When NbMo2 [P-3m1] (+3.6% biaxial strain in the (0001) plane, other dimensions held) is calculated with DFT-PBEsol (remark: without LO-TO splitting), the highest zone-center phonon frequency is 206 cm⁻¹. We ran vdW-DF-C09 on LaTi2ScO6 [Cm] and found that its density of states within about 0.2 eV of the Fermi level is 0.367 states/eV per atom. When tetragonal CuCoAl2 [P4/mmm, No. 123] (on the lattice of Ti2CoCu) is calculated with WC, the density of states within about 0.2 eV of the Fermi level is 0.395 states/eV per atom, the mean Fermi velocity is 5.484 10⁵ m/s, the spin polarisation near the Fermi level is -0.60 % and the largest spin moment on one atom is 0.497 μB. When trigonal MoHfN2 [P-3m1, No. 164] (+3% biaxial strain in the (0001) plane) is calculated with PET-OMat-S (machine-learned potential), the volume is 11.5 Å³ per atom. When NaCl-type silver(I) chloride (+1.6% biaxial strain in the (111) plane) is calculated with PBE+D3(BJ) (remark: doubtful), the hole mass (harmonic mean over directions) is 0.680 m_e. When tetragonal TiZrBa2O6 [P4/mmm, No. 123] is calculated with DFT-PBE (remark: doubtful), the mean electron effective mass is 0.69 electron masses. When TaTiC2 [P-6m2] is calculated with DFT-PBEsol, the density of states within about 0.4 eV of the Fermi level is 0.437 states/eV per atom. As measured, SiO2 (P3221) has a volume of 12.57 Å³/atom (diffraction). When quartz (silicon dioxide) [P3221, No. 154] is calculated with non-SCC DFTB (tight binding), the volume is 12.3 Å³ per atom.